DFT results

PET-OMat-S+D3(BJ) (machine-learned potential) run on rubidium platinum sulfide Rb2PtS2 (space group Immm, no. 71) finished: volume per atom = 26 A^3/atom [measured: volume = 26.33 Å³/atom (diffraction)]
LDA run on intermetallic Au2PdSn (space group P-6m2, no. 187) finished: volume per atom = 20 A^3/atom
GGA-PBEsol run on ZnO (zinc oxide), under 5 GPa pressure finished: calculated electronic band gap = 0.7 eV [measured: ZnO (P63mc) at ambient pressure: band gap = 3.37 eV (300 K)]
GGA-PBEsol run on indium gallium aluminum nitride InGaAlN3 (space group P3m1, no. 156), -0.8% (0001) biaxial strain finished: elastic stiffness constant C33 = 374.2 GPa, elastic stiffness constant C44 = 65.06 GPa, E_strain = 2.052 meV per atom, mean in-plane stress σ_∥ (positive = tensile) = -2.981 GPa, Poisson's ratio (Hill) = 0.299, polycrystalline longitudinal sound velocity = 7.066 km/s
WC run on silver zinc nitride AgZnN (space group F-43m, no. 216) finished: formation energy = 0.8 eV atom⁻¹
PET-OMAD-S (machine-learned potential) run on xenotime yttrium phosphate finished: elastic stiffness constant C44 = 72.22 GPa, Poisson's ratio (Hill) = 0.301, polycrystalline longitudinal sound velocity = 7.330 km/s, transverse elastic wave velocity in the polycrystal = 3.908 km/s, Debye temperature derived from elastic moduli = 569.6 K
PET-OMat-S (machine-learned potential) run on antifluorite Na2S (space group Fm-3m) finished: mean phonon thermal conductivity κ_ph at a temperature of 300 K = 4.509 W/(m·K), isotopically pure lattice thermal conductivity κ_pure at 300 K, averaged over x, y and z = 4.518 W/(m·K)
GGA-PBE run on TaWMo (space group P3m1) finished: electronic density of states near the Fermi level (within about 0.2 eV) = 0.461 states/eV per atom, mean Fermi speed = 7.508 10⁵ m/s
PET-OMAD-S (machine-learned potential) run on Al2PSb (space group P-4m2) finished: G_VRH = 33.17 GPa, isotropic Young's modulus in the Voigt–Reuss–Hill (VRH) scheme = 85.01 GPa, elastic stiffness constant C11 = 116.0 GPa, elastic stiffness constant C12 = 30.32 GPa, elastic stiffness constant C13 = 48.90 GPa, elastic stiffness constant C33 = 95.70 GPa
GGA-PBEsol run on antifluorite sodium telluride, -0.8% (001) biaxial strain (remark: without LO-TO splitting) finished: maximum zone-center phonon frequency (no LO-TO splitting) = 158 cm^-1
LDA (VWN) run on A15 V3Si (space group Pm-3n) finished: electronic density of states near the Fermi level (within about 0.2 eV) = 1.502 states/eV per atom
SevenNet-0 (machine-learned potential) run on silver indium germanide Ag2InGe (space group P4/mmm, no. 123) finished: elastic stiffness constant C44 = 0.72 GPa, Poisson's ratio (Hill) = 0.483, polycrystalline longitudinal sound velocity = 2.999 km/s, transverse elastic wave velocity in the polycrystal = 0.538 km/s, Debye temperature derived from elastic moduli = 67.65 K
GFN1-xTB (tight binding) run on BN (boron nitride) (space group P-6m2, no. 187), +1.5% (0001) biaxial strain finished: volume per atom = 10 A^3/atom [measured: unstrained BN (F-43m): volume = 5.91 Å³/atom (diffraction)]
PW91 run on hcp cadmium finished: (ρλ)_ab = 10.70 10⁻¹⁶ Ω m², c-axis resistivity–mean free path product = 10.02 10⁻¹⁶ Ω m²
PET-MAD-S 1.6 (machine-learned potential) run on zirconium niobium carbide ZrNbC (space group R3m, no. 160) finished: volume per atom = 16 A^3/atom
GGA-PBE run on ordered In0.5Ga0.5N (space group R3m, no. 160) (remark: doubtful: it includes the strain energy of another functional's geometry) finished: formation energy = -0.1 eV atom⁻¹
PBE0 run on Cu2O (cuprous oxide) (space group Pn-3m, no. 224), -0.5% (001) biaxial strain finished: calculated electronic band gap = 2.7 eV [measured: unstrained Cu2O (cubic, Pn-3m): band gap = 2.17 eV (298 K)]
vdW-DF-cx run on tantalum niobium molybdenum carbide TaNbMoC2 (space group R3m, no. 160) finished: electronic density of states near the Fermi level (within about 0.2 eV) = 0.511 states/eV per atom
PET-OMAD-S (machine-learned potential) run on B2 SiRu finished: G_VRH = 113.6 GPa, isotropic Young's modulus in the Voigt–Reuss–Hill (VRH) scheme = 295.8 GPa, elastic stiffness constant C11 = 455.2 GPa, elastic stiffness constant C12 = 146.8 GPa, elastic stiffness constant C44 = 92.35 GPa, maximum zone-centre phonon frequency ω_max of the modelled cell = 313.3 cm^-1
GGA-PBEsol run on intermetallic ZrIn (space group P4/nmm, no. 129), fixed ZrAg cell finished: (ρλ)_ab = 8.409 10⁻¹⁶ Ω m², c-axis resistivity–mean free path product = 14.60 10⁻¹⁶ Ω m²
MACE-MPA-0 (machine-learned potential) run on intermetallic AgCuSn2 (space group P-3m1, no. 164) finished: elastic stiffness constant C44 = 23.14 GPa, Poisson's ratio (Hill) = 0.356, polycrystalline longitudinal sound velocity = 3.216 km/s, transverse elastic wave velocity in the polycrystal = 1.522 km/s, Debye temperature derived from elastic moduli = 182.7 K
PET-OMat-S (machine-learned potential) run on rosiaite (lead metaantimonate), under 6 GPa pressure finished: mean phonon thermal conductivity κ_ph at a temperature of 300 K = 7.144 W/(m·K), lattice contribution to the thermal conductivity normal to the c axis at 300 K = 8.401 W/(m·K), κ_ph ∥ c at 300 K = 4.629 W/(m·K), isotopically pure lattice thermal conductivity κ_pure at 300 K, averaged over x, y and z = 7.173 W/(m·K)
PET-OMat-S (machine-learned potential) run on D022 titanium trialuminide, under 9 GPa pressure finished: volume per atom = 15 A^3/atom
PET-OMAD-S (machine-learned potential) run on zirconium tungsten nitride ZrW3N4 (space group Pm-3m, no. 221) finished: formation energy = -0.4 eV atom⁻¹
r²SCAN run on TiN (titanium nitride), under 3 GPa pressure finished: electron-phonon coupling parameter = 0.740, 300 K electron mean free path = 3.883 nm
LDA run on AlB2N2P (space group I-4m2, no. 119), under uniaxial strain of -3.6% in the [100] direction, other dimensions fixed finished: m_h* (harmonic average over directions) = 0.308 m0, E_strain = 19.61 meV per atom, uniaxial stress (tension positive) = -19.52 GPa
r2SCAN+D4 run on fcc La (space group Fm-3m) finished: electronic density of states near the Fermi level (within about 0.4 eV) = 1.622 states/eV per atom
GGA-PBE run on rocksalt tantalum carbide (space group Fm-3m, no. 225), under 7.5 GPa pressure finished: electronic density of states near the Fermi level (within about 0.2 eV) = 0.304 states/eV per atom, mean Fermi speed = 9.808 10⁵ m/s
LDA run on galena (lead sulfide) finished: volume per atom = 25 A^3/atom [measured: volume = 26.15 Å³/atom (diffraction)]
PET-OMAD-S (machine-learned potential) run on CdZn2S2Te (space group P3m1, no. 156) finished: G_VRH = 22.47 GPa, isotropic Young's modulus in the Voigt–Reuss–Hill (VRH) scheme = 59.82 GPa, elastic stiffness constant C11 = 93.25 GPa, elastic stiffness constant C12 = 42.27 GPa, elastic stiffness constant C13 = 38.87 GPa, elastic stiffness constant C33 = 105.9 GPa
HSE06@PBE run on antifluorite sodium selenide, under 1 GPa pressure finished: calculated electronic band gap = 3.1 eV
PET-OMAD-S (machine-learned potential) run on intermetallic Li2MgAg3 (space group P-3m1, no. 164) finished: G_VRH = 16.45 GPa, isotropic Young's modulus in the Voigt–Reuss–Hill (VRH) scheme = 44.84 GPa, maximum zone-centre phonon frequency ω_max of the modelled cell = 361.7 cm^-1, E_mix (ref. MgAg and LiAg, both Pm-3m) = 1.612 meV per atom, Poisson's ratio (Hill) = 0.363, polycrystalline longitudinal sound velocity = 3.499 km/s